Calculated properties

## Ta3ZnN (Cmcm)
r2SCAN results
minimum anti-site pair energy: 3.20 eV

## anatase-type ZrO2
r²SCAN for the defects, against the other code's G0W0 band edges results
Fermi-level limit for hole doping measured upward from the one-shot GW valence band top: 1.77 eV
n-type pinning energy below the G0W0 conduction band minimum: -0.46 eV

## PtSbSiS4Br3 (P-1, No. 2), B_Si defect
r²SCAN+rVV10, against HSE06's band edges results
EC − ED: 1.68 eV
defect acceptor level above the valence band edge: 1.16 eV
deepest defect transition level, from the nearer of the VBM and CBM: 1.01 eV
photon energy at the acceptor emission maximum: 0.83 eV
classical carrier capture barrier ΔEb: 0.52 eV

## LiTaB3 (R-3m)
r2SCAN results
ΔHf: -0.6 eV/atom

## Ti2MnCo3 (R-3m), (01-12) surface
r2SCAN results
surface formation energy: 2.5 J/m^2

## RbNaLiAlAs2 (Pbcm, No. 57), (100) facet
HSE06, as a correction to r²SCAN+rVV10 results
IP (HSE06): 1.67 eV
electron affinity χ of the lowest-energy surface calculated with HSE06: -0.68 eV

## InS (Pbca, No. 61)
DD-r²SCANH with spin-orbit coupling results
calculated band-gap energy: 2.9 eV
measured: InS (orthorhombic, Pnnm): band gap 2.07 eV (4.2 K)

## Sc3Ni7B2 (P63/mmc, No. 194), (10-10) facet, treated as non-magnetic
PBEsol results
work function: 4.0 eV

## Ba2FeS4 (P21/m, No. 11)
r²SCAN+rVV10 results
atomic volume: 25 Å³ per atom

## Sc2NiGe6 (C2/m, No. 12), (111) facet, treated as non-magnetic
r²SCAN+rVV10 results
surface formation energy: 1.4 J/m^2

## DyMnGa (P-62m), (11-20) surface
RPBE results
adsorption energy of atomic hydrogen at the GGA-RPBE level: -0.85 eV

## Cu3Ti4Te8 (P-3m1, No. 164)
r2SCAN results
remark: the magnetic order is undecided
net magnetization: 0.0 Bohr magnetons per atom

## Be3CdPo4 (I-42m)
r2SCAN results
B0: 46 GPa

## chalcopyrite AgAlS2
HSE06 results
calculated band-gap energy: 3.2 eV
measured: band gap 3.19 eV (single crystal, 300 K, thermoreflectance)

## Co6Pt2Si (Cmcm)
r2SCAN results
ρ: 11.90 g/cm^3
energy relative to the most stable decomposition products: 124 meV/atom
cohesion energy: 5.06 eV/atom
DOS(EF): 0.65 per eV per atom

## LiYMgB2N4 (P2/m)
r2SCAN results
ρ: 2.89 g/cm^3
energy relative to the most stable decomposition products: 46 meV/atom
cohesion energy: 5.62 eV/atom

## ScInAl2O6 (P21/m)
DD-RSH-CAM with spin-orbit coupling results
calculated band-gap energy: 6.7 eV

## Os2As2TeSe (P21, No. 4)
r²SCAN+rVV10 results
modulus of rigidity: 105 GPa
modulus of elasticity: 259 GPa

## Nb6GeTe (Pm-3)
r2SCAN results
ρ: 8.90 g/cm^3
energy relative to the most stable decomposition products: 7 meV/atom
cohesion energy: 5.89 eV/atom
DOS(EF): 0.35 per eV per atom

## CeNi3 (R-3m, No. 166)
r²SCAN+rVV10 results
B0: 153 GPa

## Ge4Si4B9As8N9 (P3m1, No. 156)
r2SCAN results
net magnetization: 0.0 Bohr magnetons per atom

## CsAlW2O8 (P-3m1, No. 164)
DD-r²SCANH with spin-orbit coupling results
DD-r²SCANH direct–fundamental gap difference Eg,dir − Eg: 0.00 eV

## Tl4TiO4 (P42/n, No. 86)
r²SCAN+rVV10 results
ΔHf: -1.6 eV/atom

## Rb2Ti2O5 (C2/m, No. 12)
r2SCAN results
atomic volume: 17 Å³ per atom